First-principles data

Ti12FeCo3 (space group C2/m) | DFT-PBEsol | density of states within about 0.4 eV of the Fermi level: 1.194 states/eV per atom | energy of mixing from Ti3Fe and Ti3Co in the Immm structure: 2.093 meV/atom
TiGe2 (space group Pnma) | DFT-r2SCAN | volume: 16.4 Å³/atom; vs experimental value: TiGe2 (Fddd): volume = 15.97 Å³/atom (diffraction)
ordered ZrPtGa0.5Al0.5 (space group P-6m2), V_Al^×, supercell size: 36 atoms, reference: pure elements | DFT-r2SCAN | defect formation energy: 2.29 eV
CoPd12In3 (space group P4/mmm), V_In^× (site 1 of 2), supercell of 32 atoms | PBEsol+DMFT | largest lasting moment of a d shell in the paramagnet: 1.857 μB | largest instantaneous moment of a d shell: 1.984 μB
TiCrAl6 (space group P4/mmm), neutral Al-on-Ti antisite, 32-atom cell | DFT-PBEsol | mean outward shift of the defect site's first shell of neighbours: 0.031 Å | largest shift of a host atom: 0.036 Å
BeZn2STe2(10-10) (space group P6_3mc), 3.5 Å thick layer | MACE-MPA-0 (machine-learned potential) | surface energy: 0.17 J/m2
TiCu2 (space group Fd-3m) | PBEsol+DMFT | largest lasting moment of a d shell in the paramagnet: 0.956 μB | largest instantaneous moment of a d shell: 1.857 μB
Rb2TeO2F4(110) (space group C2/m), 15.6 Å thick layer | HISS (remark: doubtful: it includes the strain energy of another functional's geometry) | surface energy: 0.16 J/m2